Computed values

| Crystal | Symmetry | System | Method | Remark | Result | lab value |
|---|---|---|---|---|---|---|
| CaNi2Ge2 | I4/mmm | - | r2SCAN | - | intrinsic resistivity at 300 K 18.4 μΩ cm | - |
| monoclinic AgIn2Sb | Cm, no. 8 | - | BEEF-vdW | - | DOS within ~0.2 eV of E_F 0.506 states/eV per atom | - |
| orthorhombic NiB | Pnma, no. 62 | - | PBEsol | - | E_f -0.30 eV per atom | NiB (Cmcm): formation enthalpy -46 kJ/mol (quoted from thermochemical reference data) |
| rhombohedral ZnSiAs2 | R3m, no. 160 | (11-20) in-plane biaxial strain of +1% | PET-MAD-S 1.6 (machine-learned potential) | - | lowest zone-center optical phonon frequency (negative if imaginary) 65.96 cm^-1 | - |
| Ru3CuAl2 | P4/mmm | - | PBEsol | - | C33 306.6 GPa; C44 154.8 GPa; orientationally averaged unscreened plasma frequency 6.055 eV; in-plane Drude plasma frequency 6.550 eV; c-axis Drude plasma frequency 4.917 eV; (ρλ)_avg over directions 6.030 10⁻¹⁶ Ω m² | - |
| trigonal LiHf2N3 | P-3m1, no. 164 | - | rSCAN | - | calculated electronic band gap 2.07 eV | - |
| Ru3CuAl4 | P4/mmm | - | MS-B86bl | doubtful: it includes the strain energy of another functional's geometry | E_f -0.66 eV per atom | - |
| monoclinic ScNbO4 | P21/c, no. 14 | - | PBEsol | - | mean atomic volume 11.8 Å^3/atom | - |
| trigonal BaSnV2O8 | P-3m1, no. 164 | - | PBEsol+U | doubtful | directionally averaged hole effective mass (harmonic mean) 2.039 m_0 | - |
| tetragonal LuCoIrGe2 | I-4m2, no. 119 | (001) in-plane biaxial strain of +1.5% | PBEsol | without LO-TO splitting | highest optical phonon frequency at Γ 302 cm^-1 | - |
| tetragonal CuRh2Pt | I4/mmm, no. 139 | - | r2SCAN | - | intrinsic resistivity at 300 K 12.8 μΩ cm | - |
| LaNi3Cu2 | P6/mmm | +1.2% biaxial strain in the (0001) plane | HISS | - | mean atomic volume 14.8 Å^3/atom | - |
| B-V2O5 | C2/c | +4.5% biaxial strain in the (010) plane | r2SCAN | - | a 12.38 Å; lattice parameter b 4.503 Å; unit-cell edge length c 5.584 Å; theoretical density 3.997 g cm⁻³; mean nearest-neighbor separation 1.688 Å; shortest center-to-vertex distance in the O coordination polyhedron 1.629 Å | V2O5 (C2/c): a = 11.964, b = 4.699, c = 5.325 Å (powder, on the paper's own axes); unstrained V2O5 (α, Pmmn): density 3.4 g/cm³ |
| cubic Pt7Ag | Fm-3m, no. 225 | - | N12 | - | mean atomic volume 15.3 Å^3/atom | - |
| tetragonal RuCo3Al4 | P4/mmm, no. 123 | - | PBEsol | - | E_f -0.62 eV per atom | - |
| cubic Hf2RuCu | Fm-3m, no. 225 | - | TM | - | E_f -0.39 eV per atom | - |